MACE-MPA-0 (machine-learned potential) gives Li2AuP (P63/mmc) (+1.2% biaxial strain in the (0001) plane) an energy difference ΔE with respect to the unstrained lattice of 2.373 meV atom⁻¹ and an average of the two in-plane principal stresses (tension taken as positive) of 1.974 GPa. GLLB-SC predicts that MgZn3O4 (P-43m) (+3% uniaxial strain along [001]) has a calculated lowest direct band-gap energy E_dir of 3.096 eV. Experimentally, Mg0.25Zn0.75O (alloy, wurtzite, P63mc) has a band gap of 3.8 eV (film, 300 K, optical absorption). DFT-LDA predicts that Ga5AlSb6 (Pm) (remark: doubtful: the gap is so narrow that the bands may be inverted) has a hole effective mass mh* harmonically averaged over directions of 0.049 mₑ. r2SCAN meta-GGA predicts that GaAlAs2 (Cm) (-1% biaxial strain in the (001) plane) has an a of 14.74 Å, a unit cell dimension b of 3.960 Å, a lattice parameter c of 9.620 Å, a volumetric mass density of 4.544 g/cm^3, an average nearest-neighbor distance of 2.441 Å and a shortest Al–neighbor distance in the first coordination shell of 2.438 Å. PBEsol+U predicts that TaNb2VO10 (Pm) (-2% uniaxial strain along [010]) (remark: doubtful: the differences between the cells may be largely numerical noise or rounding) has an electron band mass of 1.40 mₑ. HSE06@PBE gives W2Mo2S3Te5 (Pm) (-0.75% uniaxial strain along [100]) a calculated E_gap of 1.20 eV. GLLB-SC gives tetragonal BaO2 (I4/mmm) (+2% uniaxial strain along [100], other dimensions held) (remark: doubtful) a hole effective mass mh* harmonically averaged over directions of 3.081 mₑ. DFT (PBEsol) gives ScCo4Al8 (I4/mmm) (-0.8% biaxial strain in the (110) plane) an average DOS within approximately ±0.4 eV of the Fermi level of 0.649 states/eV per atom, an energy difference ΔE with respect to the unstrained lattice of 1.687 meV atom⁻¹ and an average of the two in-plane principal stresses (tension taken as positive) of -2.463 GPa. DFT (PBEsol) predicts that AlNbO4 (P-4m2) (at 10 GPa) has a volumetric change of -4.558 %. vdW-DF predicts that MgPt3O6 (Cmmm) has an E_form of -1.13 eV atom⁻¹. DFT (PBE) gives B2 WMo an average DOS within approximately ±0.2 eV of the Fermi level of 0.513 states/eV per atom, an average electron speed at the Fermi level of 6.434 10⁵ m/s, a direction-averaged Drude plasma frequency of 7.599 eV and a bulk resistivity × MFP, directional mean of 7.069 10⁻¹⁶ Ω m². CHGNet 0.3.0 (machine-learned potential) gives MnRhNiSn (F-43m) (at 15 GPa) an average volume per atom of 13.7 Å3/atom.